First-principles data

At the r2SCAN level, WRuIr$_2$ intermetallic [I4/mmm] shows an electrical resistivity at 300 K of 17.0 μΩ-cm. At the AM05 level, CoNiSi2 [P4mm] shows a V/N of 11.1 A^3/atom. At the HSE06 level, HgCdC$_4$N$_4$S$_4$ [I-4] (ε_[100] = -3%, uniaxial) shows a calculated E$_g$^dir of 3.744 eV. When unstrained HgCdC4N4S4 (I-4) is measured, the band gap is 3.27 eV. At the MS2 level, Ga2Te5 [I4/m] (-2.4% biaxial strain in the (001) plane) shows a calculated E$_g$^dir of 1.073 eV. Experimentally, Ga2Te5 (I4/m) has a smallest direct gap of 1.36 eV (film, optical absorption corrected for scattering). At the PBEsol level, In$_2$PtAg intermetallic [P4/mmm] shows a DOS within ~0.2 eV of E$_F$ of 0.285 states/eV per atom, a Hill shear modulus of 15.70 GPa, a polycrystalline Young's modulus (Hill) of 44.99 GPa, a direction-averaged Drude plasma frequency of 6.774 eV, a Drude ħω_p (ab-plane component) of 6.671 eV and a c-axis Drude plasma frequency of 6.976 eV. At the PET-OMat-S+D3(BJ) (machine-learned potential) level, KRb₂P [Fm3̄m] shows a Hill shear modulus of 5.89 GPa, a polycrystalline Young's modulus (Hill) of 15.64 GPa, an elastic tensor component C$_{11}$ of 16.60 GPa, an elastic tensor component C$_{12}$ of 14.40 GPa, an elastic tensor component C$_{44}$ of 14.78 GPa and a Voigt-Reuss-Hill Poisson ratio ν$_{VRH}$ of 0.328. At the r2SCAN0 level, C$_3$IN [P2$_1$/m] (at 1.5 gigapascals) shows a calculated band gap of 4.80 eV. At the PBEsol level, D019 Fe$_3$Ga [P6$_3$/mmc] (+1.6% strain along [0001], no Poisson relaxation) shows a lowest optical phonon frequency at Γ (imaginary shown as negative) of 138.6 1/cm. At the PBEsol level, Mg$_3$Sc$_4$Rh intermetallic [P4/mmm] shows a DOS within ~0.2 eV of E$_F$ of 0.992 states/eV per atom and a spin polarisation near the Fermi level of 4.22 %. At the r2SCAN level, Ag$_2$InGaSe$_2$Te$_2$ [C2] shows a V/N of 29.3 A^3/atom. At the HISS level, PdPtZn10 [C2/m] shows a DOS within ~0.4 eV of E$_F$ of 0.199 states/eV per atom. At the HSE06 level, Rh$_2$ZnAl intermetallic [P4/mmm] (remark: without LO-TO splitting) shows a maximum zone-center phonon frequency (no LO-TO splitting) of 349 1/cm. At the r2SCAN+D3(BJ)-ATM level, BiSbV$_2$O$_8$ [P2] shows a ΔE$_f$ of -2.06 eV per atom. At the r2SCAN level, MgHf$_2$Ti intermetallic [P4/mmm] shows a calculated band gap of 0.00 eV. According to r2SCAN, B19 MoRh [Pmma] (shear strain of +3% between the [100] and [001] directions) has a DOS within ~0.2 eV of E$_F$ of 0.729 states/eV per atom, an average band velocity magnitude at E$_F$ of 5.195 10⁵ m/s, a strain energy E$_s$ of 4.069 meV per atom and a stress in shear of 3.318 GPa. According to r2SCAN+D4, cesium chloride (CsCl$_2$) [I4/mmm] has a V/N of 38.5 A^3/atom.